DFT results

orthorhombic molybdenum nickel boride | r²SCAN, at 300 K with vibrations | V(300 K) from r2SCAN with phonon contributions: 10.30 Å³/atom [expt.: volume = 10.23 Å³/atom (diffraction)]